DFT results

Within PBE+U, rhombohedral Zn2InMn3O8 (space group R-3m, No. 166) is found to have a cell volume per atom of 11.7 A^3/atom. trigonal MoSeTe (space group P-3m1, No. 164) was studied in rev-vdW-DF2, where its cell volume per atom equals 22.9 A^3/atom. Within MACE-MPA-0+D3(BJ) (machine-learned potential), a sheet of PtO2 (-1.6% biaxial strain in its plane) (remark: without LO-TO splitting) is found to have a highest phonon wavenumber at q = 0 (without LO–TO splitting) of 571 cm⁻¹. Within HSE06@PBE, monoclinic AgP2 (space group P21/c, No. 14) is found to have a calculated direct gap Eg,dir of 1.342 eV. tetragonal CaZrO2S (space group P4/mmm, No. 123) was studied in GGA-PBEsol, where its ΔHf equals -2.74 eV/atom. orthorhombic Fe4Ti4Ge5Sn2 (space group Fmm2, No. 42) was studied in GGA-PBE, where its ΔHf equals -0.29 eV/atom. Within PET-OMat-S (machine-learned potential), monoclinic In2GaAlN4 (space group Pm, No. 6) (+2% uniaxial strain along [010]) is found to have an E_strain of 3.404 meV atom⁻¹ and an applied uniaxial stress (σ > 0 for tension) of 3.913 GPa. rhombohedral InBPSb (space group R3m, No. 160) was studied in GGA-PBE, where its cell volume per atom equals 22.4 A^3/atom. Experiment gives SiO2 (P43212) a volume of 14.36 Å³/atom (301 K, diffraction). Within PET-MAD-S 1.6 (machine-learned potential), alpha-cristobalite SiO2 is found to have a cell volume per atom of 14.4 A^3/atom. Within GGA-PBE, SnSSe (space group Cc) (+0.8% uniaxial strain along [010]) is found to have a conduction-band effective mass of 0.33 m_0. Within LAK, Zr3HfO8 (space group Pmmm) (remark: doubtful) is found to have an orientationally averaged effective hole mass (harmonic average) of 0.717 m_0. orthorhombic Pb3HfNb2O9 (space group Cmmm, No. 65) (+1% uniaxial strain along [010]) was studied in SevenNet-0 (machine-learned potential), where its E_strain equals 0.538 meV atom⁻¹ and its applied uniaxial stress (σ > 0 for tension) equals 1.219 GPa. Gd2PtIn8 (space group P4/mmm) was studied in PBE+U, where its largest single-site spin moment (m_max) equals 6.940 μ_B. Within r²SCAN, tetragonal BaPd2Sb2 (space group P4/mmm, No. 123) (+1% biaxial strain in the (001) plane) is found to have a DOS within ~0.2 eV of EF of 0.343 states/eV per atom, an E_strain of 1.625 meV atom⁻¹ and a half-trace of the in-plane stress tensor (compression negative) of 1.124 GPa. In the lab, Nd2O3 (P-3m1) shows an ordered moment of 1.87 μB (trigonal A-type, ceramic, for Nd, 0.28 K, neutron powder diffraction). hexagonal Nd2O3 was studied in GGA-PBEsol, where its largest single-site spin moment (m_max) equals 2.827 μ_B. Within r²SCAN, TaNbC2 (space group P4/mmm) is found to have a DOS within ~0.2 eV of EF of 0.321 states/eV per atom and an avg. Fermi velocity vF of 9.045 10⁵ m/s.